r²SCAN run on 2H-SnS2 (space group P-3m1) finished: elastic constant C33 = 12.5 GPa, elastic constant C44 = 4.6 GPa, elastic constant C66 = 46.8 GPa [expt.: C33 = 39 GPa (2H (also labelled 1T), trigonal berndtite, single crystal, 295 K, rho*v_L^2 from time-domain Brillouin scattering velocity)]
PBE+D3 run on Ni2SiO4 (space group Fd-3m) (remark: D3 may have made this false) finished: elastic constant C33 = 348 GPa, elastic constant C44 = 85.2 GPa, elastic constant C66 = 85.2 GPa [expt.: C44 = 106 GPa (spinel, single crystal, 298 K)]
HSE06+D3 run on chalcopyrite CuGaSe2 (space group I-42d) finished: elastic constant C33 = 102 GPa, elastic constant C44 = 44.0 GPa, elastic constant C66 = 44.1 GPa
GGA-PBEsol run on zinc blende CdSe finished: elastic constant C33 = 63.8 GPa, elastic constant C44 = 22.5 GPa, elastic constant C66 = 22.5 GPa
BEEF-vdW run on FeAl₂O₄ (space group Fd3̄m) finished: elastic constant C33 = 248 GPa, elastic constant C44 = 110 GPa, elastic constant C66 = 110 GPa [expt.: C44 = 133.5 GPa (single crystal, MHz ultrasonics)]
SCAN run on CuCrO₂ (space group R3̄m) finished: elastic constant C33 = 508 GPa, elastic constant C44 = 34.5 GPa, elastic constant C66 = 82.7 GPa [expt.: C33 = 470 GPa (experimental value quoted from Aktas et al.)]
r²SCAN0 run on Rb₂CuCl₄ (space group Cmce) finished: elastic constant C33 = 30.4 GPa, elastic constant C44 = 14.6 GPa, elastic constant C66 = 5.6 GPa
BLYP run on pyrite-type PtSb2 (space group Pa-3) finished: elastic constant C33 = 168 GPa, elastic constant C44 = 35.5 GPa, elastic constant C66 = 35.5 GPa [expt.: C44 = 59 GPa (pyrite, single crystal, 298 K, ultrasonic pulse-echo)]
GGA-PBEsol run on Ti₃SiC₂ MAX phase finished: elastic constant C33 = 372 GPa, elastic constant C44 = 164 GPa, elastic constant C66 = 146 GPa
B3LYP run on gamma-CuBr (space group F-43m) finished: elastic constant C33 = 45.1 GPa, elastic constant C44 = 18.2 GPa, elastic constant C66 = 18.2 GPa [expt.: C44 = 14.7 GPa]
r²SCAN+D3 run on rock salt LiBr (space group Fm3̄m) finished: elastic constant C33 = 54.7 GPa, elastic constant C44 = 22.6 GPa, elastic constant C66 = 22.6 GPa [expt.: C44 = 19.1 GPa (single crystal, 298 K)]
BEEF-vdW run on NaBrO3 (space group P213) finished: elastic constant C33 = 44.9 GPa, elastic constant C44 = 14.6 GPa, elastic constant C66 = 14.6 GPa [expt.: C44 = 15.23 GPa (single crystal, 298 K)]
vdW-DF-cx run on L12 NbRh₃ finished: elastic constant C33 = 440 GPa, elastic constant C44 = 200 GPa, elastic constant C66 = 200 GPa
optB88-vdW run on c-BAs finished: elastic constant C33 = 265 GPa, elastic constant C44 = 144 GPa, elastic constant C66 = 144 GPa [expt.: C44 = 149 GPa (zinc blende, single crystal, 300 K, picosecond ultrasonics with literature bulk modulus)]
optB88-vdW run on jadarite (NaLiHSiB₃O₈) finished: elastic constant C33 = 130 GPa, elastic constant C44 = 34.5 GPa, elastic constant C66 = 29.9 GPa
optB88-vdW run on tetragonal AgGaS₂ finished: elastic constant C33 = 72.6 GPa, elastic constant C44 = 20.6 GPa, elastic constant C66 = 30.5 GPa [expt.: C33 = 75.8 GPa (chalcopyrite, Brillouin scattering), C44 = 24.1 GPa (chalcopyrite, Brillouin scattering), C66 = 30.8 GPa (chalcopyrite, Brillouin scattering)]